First-principles data

Compound & Space group & Case & experiment & Functional & Result \\
\hline
cubic intermetallic Ta$_{2}$MoPt & No. 225 & - & - & r²SCAN & density 16.31 g/cm³; mean distance to the nearest neighbour 2.785 Å; lattice constant a 6.431 Å; mean distance from the Ta site to its 8 nearest neighbours 2.785 Å \\
tetragonal intermetallic CaY$_{2}$Pt$_{3}$ & No. 123 & - & - & HSE12s+SOC & density of states within about 0.2 eV of the Fermi level 0.440 states/eV per atom \\
tetragonal intermetallic ScZrBi & No. 129 & - & - & HSE & volume 24 Å³ per atom \\
RhAl7 & P4/mmm & - & - & GGA-PBEsol & lowest optical phonon at the zone centre (negative if imaginary) 78.65 cm⁻¹; resistivity from phonons at 300 K (in the basal plane) 6.596 μΩ cm; resistivity from phonons at 300 K (along c) 12.00 μΩ cm; electron-phonon coupling constant λ 0.398; electrons' mean free path at 300 K 12.10 nm \\
CuAuSn & F-43m & - & - & GGA-PBEsol & energy of formation 0.0 eV per atom \\
monoclinic monocalcium aluminate & No. 11 & - & - & B1WC & theoretical smallest direct gap 6.654 eV \\
Mg3Ca & Pm-3m & on the lattice of Mg3Y & - & HSEsol & theoretical band gap 0.0 eV \\
KAlGeO4 & I-4 & on the lattice of KAlSiO4 & - & LDA & theoretical band gap 4.3 eV \\
trigonal Cd$_{3}$ZnS$_{3}$Te & No. 156 & +3% biaxial strain in the (0001) plane & - & PET-OMat-S (machine-learned potential) & volume 28 Å³ per atom \\
rhombohedral InAl$_{4}$N$_{2}$P$_{3}$ & No. 160 & - & - & HSE & mean electron mass 0.17 electron masses \\
tetragonal intermetallic NiCo$_{2}$Cd$_{3}$ & No. 123 & on the lattice of NiCo2Al3 & - & GGA-PBEsol & mean distance to the nearest neighbour 2.457 Å; mean distance from the Cd site to its 8 nearest neighbours 2.457 Å \\
B2 ruthenium aluminide & No. 221 & -4.5% uniaxial strain along [111] & unstrained RuAl (Pm-3m): volume 13.39 Å³/atom (diffraction) & r²SCAN & volume 13 Å³ per atom \\